DFT results

r²SCAN gives Tl3AsS3 in R3m an electronic permittivity by r2SCAN of 8.98.

Boltzmann equation in r2SCAN predicts that RbSbTeO6 in P312 has a share of the lattice thermal conductivity that is tunnelling between modes at 300 K by the Boltzmann equation in r2SCAN of 1.82 %, a ratio of the best direction's lattice thermal conductivity to the worst's at 300 K by the Boltzmann equation in r2SCAN of 7.39, a lattice thermal conductivity in its worst direction at 300 K by the Boltzmann equation in r2SCAN of 1.17 W/(m K), a mean width of the phonons, as a share of their frequency, at 300 K by the Boltzmann equation in r2SCAN of 1.05 % and a mean lattice thermal conductivity in r2SCAN at 300 K of 6.17 W/(m K).

r2SCAN+U gives CrNbO4 in I4_1md a bulk modulus of 223 GPa. Experimentally, CrNbO4 (alloy, P42/mnm) has a bulk modulus of 180 GPa.

r2SCAN+rVV10 gives Ag2GeTeS2 in Cc a bulk modulus of 51 GPa.

r²SCAN gives MnIrO4 in I41md a largest atomic moment of 2.43 μB, a magnetisation of 0.00 T and a lead of parallel spins over the best other order of -30 meV per magnetic atom.

r²SCAN gives Ti3MoRh in Cmcm a bulk modulus of 140 GPa.

HSE predicts that LiSnF3 in R3m has a calculated least direct gap of 5.13 eV.

r²SCAN predicts that OsGe in P213 has a lattice thermal conductivity in its best direction at 300 K by the Boltzmann equation in r2SCAN of 9.03 W/(m K) and a rise in the lattice thermal conductivity in r2SCAN at 300 K with one isotope of each element of 1.7 %.

r²SCAN predicts that DyNbO4 in I4_1/amd (remark: 4f levels left out) has a calculated band gap of 4.6 eV. In the lab, DyNbO4 (monoclinic fergusonite, C2/c) shows a band gap of 4.9 eV (powder, 300 K, diffuse reflectance).

derived from AMSET without the carriers' screening of phonons (r2SCAN's bands fitted to HSE06's, with spin-orbit coupling), and from the phonons' Boltzmann equation (r2SCAN) gives Zn2TeS in I-42d (temperature: 300) a peak figure of merit with electrons at 300 K for the calculated lattice of 0.0064.

r²SCAN gives TaOs2 in I4_1/amd a bulk modulus of 330 GPa.

r²SCAN predicts that the (101) facet of Ca2Pt2In in C2/c has a surface energy of 0.9 J/m2.

r2SCAN+DMFT at 600 K with a fixed double counting predicts that LiCo3Ga4 in Pmmm (remark: with mostly assumed scattering) has a paramagnet's electronic thermal conductivity at 600 K by DMFT of 28.8 W/(m K).

r²SCAN gives the (100) facet of HoBiS3 in Pnma (remark: 4f levels left out) an ionization potential of 5.6 eV.

Ziman's formula (on r2SCAN's electron-phonon coupling, with PBEsol's spin-orbit correction) predicts that Pa3Al in I4/mmm has a rise of the phonon-limited resistivity with temperature at 300 K in r2SCAN, with any correction for spin-orbit coupling of 0.348 % per K.

r2SCAN+rVV10 predicts that CaY3Ag4 in P4/mmm has a shear modulus of 28 GPa and a Young's modulus of 73 GPa.

r²SCAN predicts that K2VS2F in P2/m has a volume of 28 Å³/atom.

Boltzmann equation in r2SCAN predicts that Cu3PTe2S2 in Pmn2_1 has a share of the lattice thermal conductivity that is tunnelling between modes at 300 K by the Boltzmann equation in r2SCAN of 9.91 % and a mean width of the phonons, as a share of their frequency, in r2SCAN at 300 K of 6.2 %.

G0W0@r2SCAN, with spin-orbit coupling where it matters, averaged at 300 K gives InAlSeS2 in Cc (start: r²SCAN, carriers: electrons) a mean electron mass by G0W0 of 0.29 mₑ.

r²SCAN predicts that Li2SiSe3 in Cmc2_1 has a lattice thermal conductivity in its best direction at 300 K by the Boltzmann equation in r2SCAN of 4.06 W/(m K).

r²SCAN predicts that Rb2TiTeO6 in R3 has a magnetic moment of 0.0 μB/atom.

G0W0 with spin-orbit coupling predicts that In4SnTe7 in Pc has a calculated band gap of 1.9 eV.

HSE predicts that MnBO3 in C2/c has a calculated least direct gap of 2.69 eV.

r2SCAN+rVV10 gives AgCd3Cl8 in C2/m a magnetic moment of 0.0 μB/atom.

r²SCAN predicts that FeSi-type RhGe has a resistivity at 300 K of a square wire 8 nm wide in r2SCAN, with any correction for spin-orbit coupling of 135.5 μΩ cm, a Drude lifetime of the electrons at 300 K of 30.4 fs, a phonon-limited resistivity at 77 K by Ziman's formula in r2SCAN, with any correction for spin-orbit coupling of 9.75 μΩ cm, a plasma energy in r2SCAN of 1.69 eV, a rise of the phonon-limited resistivity with temperature at 300 K in r2SCAN, with any correction for spin-orbit coupling of 0.357 % per K and a ratio of the highest to the lowest resistivity by direction in r2SCAN, with any correction for spin-orbit coupling of 1.00.

an independent-particle absorption spectrum (r2SCAN, shifted to HSE06's gap) gives Mg2ZnS3 in Cc a calculated height of the onset of absorption above the band gap of 0.03 eV, a birefringence at 589 nm of 0.006 and a refractive index at 589 nm of 2.13.

r2SCAN+rVV10 gives the (001) facet of Cu2BeSnS4 in I-42m an ionization potential of 4.9 eV.

r2SCAN+rVV10 predicts that Ba2SmInSe5 in Cmc21 (remark: without LO-TO splitting) has a highest zone-center phonon of 247 cm-1.

r2SCAN+U+rVV10 predicts that MoCl3 in P6_3/mcm has a magnetic moment of 0.0 μB/atom.

r2SCAN+rVV10, for the best-conducting or the mean polarisation gives Sc4SbS2 in Cmcm (remark: above a zero of ε1 at 0.33 eV that is too damped to count) an energy of the lowest plasmon for the best-conducting or the mean polarisation of 17.23 eV.

HSEsol predicts that In3AlP4 in P-43m has a volume of 24 Å³/atom.

r²SCAN gives Fe3Co4Si in I4/mmm a bulk modulus of 209 GPa.